First-principles data

T′-La2CuO4 (I4/mmm) (+2.4% uniaxial strain along [110]) was studied in GGA-PBEsol, where its strain-induced change in total energy equals 6.007 meV atom⁻¹.

Within r²SCAN, NiPt$_{2}$IrSi$_{2}$ (No. 166) is found to have a DOS near E$_{F}$ (about ±0.2 eV) of 0.562 states/eV per atom.

Within rVV10, CuSnO$_{2}$ (No. 8) is found to have an atomic volume of 15.4 A^3/atom.

Within HSE06@PBE, ordered Hf$_{0.75}$Zr$_{0.25}$O$_{2}$ (No. 38) is found to have a computed band gap of 6.38 eV.

Within r²SCAN, SnZrGe$_{4}$Si$_{2}$O$_{16}$ (No. 8) (ε_[001] = -0.8%, uniaxial) is found to have a maximum first-shell Zr–neighbour separation r$_{max}$ of 2.106 angstrom and a strain averaged over the two transverse directions of 0.226 %.

Within HSE06@PBE, SnHfSr$_{2}$S$_{6}$ (No. 12) (pressurized to 1.5 GPa) (remark: doubtful: the step to a band edge, which was taken from another method's bands, may not hold here) is found to have a computed band gap of 0.92 eV.

Experimentally, unstrained Al2O3 (C2/m) has a volume of 9.37 Å³/atom (diffraction). Within GGA-PBEsol, θ-Al2O3 (C2/m) (+3% biaxial strain in the (001) plane) is found to have an atomic volume of 9.9 A^3/atom.

Within GGA-PBE, PbSiC2 (P3m1) (P3m1 order with 12% unlike pairs) is found to have an atomic volume of 14.4 A^3/atom.

GaScMgO$_{4}$ (No. 160) (biaxial ε$_{∥}$ = -1.5%, (0001) plane) was studied in SevenNet-l3i5 (machine-learned potential), where its strain-induced change in total energy equals 4.210 meV atom⁻¹ and its average in-plane stress (σ$_{xx}$ + σ$_{yy}$)/2 (tensile > 0) equals -4.044 GPa.

Within revPBE, ordered Hf$_{0.5}$Ti$_{0.5}$N (No. 123) is found to have a DOS near E$_{F}$ (about ±0.2 eV) of 0.436 states/eV per atom and a Fermi-surface average of v$_{F}$ of 6.990 10⁵ m/s.

Within GGA-PBE, Zn$_{2}$Si$_{2}$C$_{3}$ (No. 160) is found to have a DOS near E$_{F}$ (about ±0.2 eV) of 0.176 states/eV per atom.

When Ag2GeS3 (Cmc21) is measured, the optical gap is 2.04 eV (extrapolated as for an indirect gap, at an unstated temperature, by diffuse reflectance, on a polycrystalline sample). Within GGA-PBEsol, Ag$_{2}$GeS$_{3}$ (No. 9) is found to have a computed band gap of 0.29 eV.

Within GGA-PBEsol, beta-Mg2P2O7 (C2/m) is found to have a CBM effective mass of 0.46 m₀.

ordered MoS$_{0.5}$Se$_{1.5}$ (No. 156) (biaxial ε$_{∥}$ = -0.75%, (0001) plane) was studied in HSE06@PBE, where its computed band gap equals 1.12 eV.

TiSi (Cmmm) (-1.2% uniaxial strain along [001]) was studied in GGA-PBE, where its atomic volume equals 14.6 A^3/atom.

Within r²SCAN, CoTi (No. 221) (biaxial ε$_{∥}$ = -4.5%, (001) plane) (remark: doubtful) is found to have an atomic volume of 12.7 A^3/atom.

Within GW (G0W0@PBE), KO3Br (R3m) (-1% biaxial strain in the (0001) plane) is found to have a computed band gap of 6.57 eV.

Sr3Zr2SnO9 (P4/mmm) (at 3 GPa) was studied in r²SCAN, where its atomic volume equals 13.8 A^3/atom.

ordered Ba0.5Ca0.5CuO2 (Amm2) (P = 4 GPa) was studied in PET-OMAD-S (machine-learned potential), where its atomic volume equals 13.8 A^3/atom.

Within GGA-PBE, AlGa$_{3}$InN$_{5}$ (No. 8) (ε_[100] = +3%, uniaxial) is found to have a lattice constant a of 11.16 angstrom, a length of lattice vector b of 3.252 angstrom, a length of lattice vector c of 8.036 angstrom, a D$_{calc}$ of 5.587 g/cm3, an average distance from each atom to its closest neighbor of 1.973 angstrom and a shortest N nearest-neighbour distance of 1.914 angstrom.

Within PBE+U, RuPrGd$_{2}$ (No. 62) is found to have an atomic volume of 28.5 A^3/atom.

AlInMgO$_{4}$ (No. 160) (ε_[1$\bar{1}$00] = -1%, uniaxial) was studied in HSE, where its computed band gap equals 4.30 eV.

Within GGA-PBEsol, a sheet of Bi2Sb2SeTe5 (+0.75% uniaxial strain along a shortest lattice vector) is found to have an IP of 5.19 eV.

NiB (nickel monoboride) (No. 194) (under biaxial strain of +3% in the (0001) plane, other dimensions fixed) was studied in PET-OMat-S (machine-learned potential), where its lowest q = 0 optical phonon frequency ν$_{opt}$ (minus sign if imaginary) equals 173.1 1/cm.